Computed values

Experimentally, MgGeN2 (Pna21) has a band gap of 4.28 eV (film, optical transmittance).
Q: What does r2SCAN+rVV10 give for magnesium germanium nitride (space group #156)?
A: The theoretical band gap is 0.57 eV.

Task: estimate the r2SCAN meta-GGA result for ordered Mg₀.₇₅Zn₀.₂₅O (space group #221).
Answer: theoretical band gap 3.00 eV

Q: What does DFT (PBE) give for a freestanding sheet of I1 In1 Te1 (uniaxial ε = +3% along the shortest lattice translation)?
A: The theoretical band gap is 1.86 eV.

Q: What does PBE0 give for HfZr2TiO8 (space group P-4m2)?
A: The theoretical band gap is 4.55 eV.

Q: What does DFT (PBE) give for O8 Ti3 V1 (space group #8) (-1.5% (001) biaxial strain)?
A: The theoretical band gap is 0.33 eV.

Task: estimate the r2SCAN meta-GGA result for Bi2 Ni3 Sn2 (space group #12) (-3% (010) biaxial strain).
Answer: theoretical band gap 0.00 eV

Task: estimate the PBE0@PBE result for ordered Hg₀.₂₅Zn₀.₇₅S (space group #156) (+2% (10-10) biaxial strain).
Answer: theoretical band gap 2.45 eV

Q: What does DFT (PBEsol) give for Bi1 Ga1 S3 (space group #161) (external pressure of 0.5 GPa)?
A: The theoretical band gap is 0.88 eV.

Task: estimate the DFT (PBEsol) result for Ag1 Au1 In2 Ni2 (space group #187).
Answer: theoretical band gap 0.00 eV

Q: What does HSE06 hybrid DFT give for aluminum arsenate (space group #154) (constrained to the AlPO₄ lattice)?
A: The theoretical band gap is 5.75 eV.

Q: What does DFT (PBEsol) give for Sn2SSe (space group P4/mmm) (+0.8% uniaxial strain along [100])?
A: The theoretical band gap is 0.00 eV.

In experiments on Si0.5Ge0.5 (alloy, amorphous), the optical gap is 1.43 eV (film, hydrogenated a-Si,Ge:H, about 50 at.% Ge, magnetron sputtered, Tauc plot).
Q: What does HSE06@PBE give for SiGe (space group P3m1)?
A: The theoretical band gap is 0.95 eV.

Q: What does DFT (PBE) give for Nb1 O4 V1 (space group #109) (-4.5% axial strain along [001] at fixed cross-section)?
A: The theoretical band gap is 0.00 eV.

Q: What does DFT (PBEsol) give for In5GaP3As3 (space group Cm) (remark: doubtful: the gap is so narrow that the bands may be crossed or inverted)?
A: The theoretical band gap is 0.12 eV.

Q: What does DFT-LDA give for Al1 As6 Ga5 (space group #8) (under uniaxial strain of +1.6% in the [001] direction)?
A: The theoretical band gap is 0.26 eV.

Task: estimate the HSE06@PBE result for ordered Ge₀.₅Si₂.₅N₄ (space group #82) ((100) biaxial strain, ε_∥ = +4.5%, ε_⊥ = 0).
Answer: theoretical band gap 4.35 eV

Q: What does DFT (PBEsol) give for As4 Ca1 Cd4 Sr1 (space group #12) (constrained to the SrCaCd₄Sb₄ lattice)?
A: The theoretical band gap is 0.00 eV.

Task: estimate the HSE06@PBE result for Ba1 O1 Pb1 S1 (space group #160) (under uniaxial strain of +2% in the [0001] direction).
Answer: theoretical band gap 2.78 eV

Q: What does HSE06 hybrid DFT give for O4 Ta1 V1 (space group #109)?
A: The theoretical band gap is 2.76 eV.

Task: estimate the HSE06@PBE result for zinc silicon nitride (space group #160).
Answer: theoretical band gap 2.20 eV

Task: estimate the DFT (PBEsol) result for Hf1 O8 Ta3 (space group #47) (-4.5% axial strain along [010] at fixed cross-section).
Answer: theoretical band gap 0.00 eV

Q: What does HSE06 hybrid DFT give for Mn1 Se4 Y2 (space group #227) (constrained to the Y₂ZnSe₄ lattice)?
A: The theoretical band gap is 1.59 eV.

Q: What does HSE06@PBE give for potassium niobate (space group #221) (remark: doubtful: the k-mesh, or the interpolation on it, may be too coarse)?
A: The theoretical band gap is 3.43 eV.

In the lab, Pd0.5Co0.5 (alloy) shows a band gap of 0 eV (metallic, no gap).
Q: What does DFT (PBE) give for Co1 Pd1 (space group #187)?
A: The theoretical band gap is 0.00 eV.